Simulation summary

Within HSE06, Mg2ZrCu in Cmcm (remark: doubtful: it includes the strain energy of another functional's geometry) is found to have an enthalpy of formation of 0.0 eV/atom.

Na$_2$BaGeSSe$_3$ in #36 was studied in PBEsol, where its volume equals 26 Å^3/atom.

SrPb2Te3 in P-3m1 (on the lattice of SrSn2Te3) was studied in r2SCAN, where its Debye temperature (elastic) equals 193.7 K.

Ta3Cu5 in P4/mmm (+0.8% biaxial strain in the (001) plane) was studied in r2SCAN, where its volume equals 14 Å^3/atom.

LaAu2Si2 in P4/nmm was studied in PBEsol, where its average DOS within approximately ±0.2 eV of the Fermi level equals 0.296 states/eV per atom, its modulus of rigidity (Hill average) equals 45.18 GPa, its E$_{Hill}$ equals 120.6 GPa, its C$_{11}$ equals 165.1 GPa, its C$_{12}$ equals 96.62 GPa and its C$_{13}$ equals 98.78 GPa.

indium telluride (In$_3$Te$_2$) in #166 (P = 3 GPa) was studied in LDA, where its computed VBM–CBM gap equals 0.0 eV.

tin rhenium sulfide (SnReS$_4$) in #12 was studied in optB86b-vdW, where its average DOS within approximately ±0.2 eV of the Fermi level equals 0.689 states/eV per atom, its DOS spin polarization near E$_F$ equals 42.04 % and its largest local magnetic moment (spin contribution) equals 0.830 μB.

ordered ZrIrSi$_{0.75}$Ge$_{0.25}$ in #6 (uniaxially strained by -1.5% along [100]) was studied in r²SCAN+SOC, where its computed VBM–CBM gap equals 0.0 eV.

Within PET-MAD-S 1.6 (machine-learned potential), Sc2Ru4GaIn in P4/mmm (remark: without LO-TO splitting) is found to have an ω$_{max}$(Γ) of 271 cm-1.

Within sX-LDA, magnesium gallium sulfide (Mg$_2$Ga$_2$S$_5$) in #164 (under biaxial strain of +2% in the (0001) plane) is found to have a volume of 20 Å^3/atom.

Within optB88-vdW, SnTaSSe$_3$ in #156 (remark: doubtful: it includes the strain energy of another functional's geometry) is found to have an enthalpy of formation of -0.6 eV/atom.

Within MACE-MPA-0 (machine-learned potential), WCu$_7$ intermetallic in #225 is found to have a v$_L$ (polycrystal) of 4.526 km/s, a polycrystalline transverse sound velocity of 2.100 km/s and a Debye temperature (elastic) of 302.6 K.

nickel vanadium oxide (NiVO$_4$) in #74 was studied in r2SCAN, where its volume equals 10 Å^3/atom.

ordered Ba$_{0.5}$Sr$_{0.5}$AgAuSnSe$_4$ in #3 (under biaxial strain of +2% in the (001) plane) was studied in r2SCAN, where its computed direct band gap equals 0.459 eV.

Within HSE06, lithium yttrium ruthenium oxide (LiY$_2$RuO$_6$) in #12 (P = 10 GPa) is found to have a computed VBM–CBM gap of 2.1 eV.

Within r2SCAN, W$_2$CoPt$_2$Ni intermetallic in #99 is found to have a volume of 14 Å^3/atom.

barium zinc silicide (BaZn$_2$Si) in #59 was studied in r²SCAN+SOC, where its average DOS within approximately ±0.2 eV of the Fermi level equals 0.368 states/eV per atom and its energy difference ΔE with respect to the R3m phase equals 3.32 meV atom⁻¹.

Co$_{10}$Au$_2$In$_3$Bi intermetallic in #47 was studied in PBEsol, where its enthalpy of formation equals 0.3 eV/atom.

Within HSE06, BaMgF$_4$ (barium magnesium fluoride) in #63 (+3% [010] uniaxial strain, lateral dimensions fixed) is found to have a computed VBM–CBM gap of 9.0 eV. In experiments on unstrained BaMgF4 (Cmc21), the optical gap is 9.5 eV (absorption onset from transmission and excitation spectra).

ScTiSnN in P-3m1 was studied in LDA (VWN), where its average DOS within approximately ±0.2 eV of the Fermi level equals 0.494 states/eV per atom.

SnSe$_2$ (tin diselenide) in #160 (P = 0.5 GPa) was studied in HSE06+D3(BJ), where its computed VBM–CBM gap equals 0.0 eV. When SnSe2 (P-3m1) is measured, the band gap is 1.0 eV (n-type).

Within PBEsol, ZrK$_3$NaSe$_2$S$_2$ in #35 is found to have a lowest zone-centre optic mode frequency (negative when imaginary) of 31.90 cm-1, an E$_{onset}$ (α = 10 μm⁻¹) of 3.301 eV, a reflectance (589 nm) of 9.259 %, a real part of the complex refractive index at 589 nm of 1.875, an imaginary part of the refractive index at 589 nm of 0.000 and a real part of the complex refractive index at 193 nm of 1.181.

MgAuAg intermetallic in #107 was studied in MACE-MPA-0 (machine-learned potential), where its lowest zone-centre optic mode frequency (negative when imaginary) equals 94.39 cm-1.

Within v2-sregTM, VTe$_2$ (vanadium ditelluride) in #58 (remark: not the ground state) is found to have an average DOS within approximately ±0.2 eV of the Fermi level of 0.408 states/eV per atom and a largest local magnetic moment (spin contribution) of 1.088 μB.

Sr4PbS5 in I4/mmm was studied in SevenNet-l3i5 (machine-learned potential), where its enthalpy of formation equals -1.8 eV/atom.

C6H4F4Br2Bi2 in P-1 was studied in r²SCAN+D3(BJ)-ATM (remark: doubtful), where its ε$_s$ equals 4.

Within SevenNet-0 (machine-learned potential), silver zinc gallium oxide (AgZn$_2$GaO$_4$) in #39 is found to have a polycrystalline transverse sound velocity of 2.230 km/s and a Debye temperature (elastic) of 316.7 K.

Ta$_7$W$_5$ intermetallic in #65 was studied in r2SCAN, where its volume equals 17 Å^3/atom.

Sc$_3$Fe$_2$Ru$_6$Ni intermetallic in #166 (in the unit cell of Sc$_3$Fe$_2$Co$_6$Ni) was studied in PBEsol, where its average DOS within approximately ±0.4 eV of the Fermi level equals 0.949 states/eV per atom, its DOS spin polarization near E$_F$ equals -16.35 % and its largest local magnetic moment (spin contribution) equals 1.424 μB.

Within GLLB-SC, Mg$_6$S$_5$Se in #12 is found to have a computed VBM–CBM gap of 5.0 eV.

Within r2SCAN, ordered MgSn$_{0.5}$Si$_{0.5}$N$_2$ in #82 (under biaxial strain of -4.5% in the (001) plane) is found to have an energy relative to the unstrained structure of 29.40 meV atom⁻¹ and a half-trace of the in-plane stress tensor (compression negative) of -9.229 GPa.

Within SevenNet-0 (machine-learned potential), ScNi2Ga7 in I4/mmm is found to have a lowest zone-centre optic mode frequency (negative when imaginary) of 46.74 cm-1.